Simulation summary

When ZrZn2 (Fd-3m) is measured, the Debye temperature is 327 K (cubic Laves phase, MgCu2 type, polycrystal, calorimetric, at 0 K, zero field). Within vdW-DF-cx, C15 ZrZn$_{2}$ is found to have a v$_{L}$ of 5.16 km/s, a speed of sound (shear) of 2.91 km/s and a Debye temperature (Θ$_{D}$) of 381 K.
As measured, NdVO4 (I41/amd) has an optical gap of 3.72 eV (zircon, single crystal, 298 K, direct, optical absorption). NdVO4 in I41/amd was studied in PBE0 (remark: 4f levels left out), where its computed direct gap E$_{g}$^dir equals 5.38 eV.
When Ca2Ge (Pnma) is measured, a = 7.734, b = 4.834, c = 9.069 Å (diffraction, on the paper's own axes). Within PBE0, Ca$_{2}$Ge in Pnma, no. 62 is found to have a length of lattice vector a of 7.698 Å, a lattice parameter b of 4.841 Å and a c lattice constant of 9.054 Å.
perovskite KMgF3 in Pm-3m was studied in RPBE (remark: the highest of several), where its wavenumber of the LO mode at the zone centre equals 481 cm-1.
Experiment gives Eu3S4 (I-43d) a = 8.527 Å (Th3P4 type). Within optB88-vdW, Eu3S4 in I-43d is found to have a length of lattice vector a of 8.559 Å.
When Sr(NO3)2 (Pa-3) is measured, the shear modulus is 13.8 GPa (298 K, Hill average of single-crystal elastic constants), the Young's modulus is 36 GPa (298 K, Hill average of single-crystal elastic constants), the Poisson's ratio is 0.302 (298 K, Hill average of single-crystal elastic constants), the C11 is 42.55 GPa (cubic, single crystal, 293 K) and the C12 is 29.21 GPa (293 K, ultrasonic). Within SCAN, Sr(NO$_{3}$)$_{2}$ in Pa$\bar{3}$, no. 205 is found to have an isotropic modulus of rigidity of 14.3 GPa, a tensile modulus (isotropic) of 38.3 GPa, a Poisson's ratio (polycrystalline average) of 0.340, an elastic stiffness coefficient c$_{11}$ of 51.1 GPa, an elastic stiffness coefficient c$_{12}$ of 34.4 GPa and an elastic stiffness coefficient c$_{13}$ of 34.4 GPa.
In experiments on Rb2ZrF6 (P-3m1), a = 6.16, c = 4.82 Å (diffraction). Within vdW-DF2, Rb2ZrF6 in P-3m1 is found to have a length of lattice vector a of 6.241 Å and a c lattice constant of 4.858 Å.
When La2Zr2O7 (Fd-3m) is measured, the shear modulus is 94.2 GPa (pyrochlore, ceramic, 298 K, fully dense value, ultrasonic pulse-echo), the Young's modulus is 236.2 GPa (polycrystal, 95.5% dense, pulse-echo) and the Poisson's ratio is 0.268 (pyrochlore, 298 K, ultrasonic pulse-echo). La2Zr2O7 in Fd-3m was studied in SCAN, where its isotropic modulus of rigidity equals 88.4 GPa, its tensile modulus (isotropic) equals 226 GPa, its Poisson's ratio (polycrystalline average) equals 0.278, its elastic stiffness coefficient c$_{11}$ equals 283 GPa, its elastic stiffness coefficient c$_{12}$ equals 113 GPa and its elastic stiffness coefficient c$_{13}$ equals 113 GPa.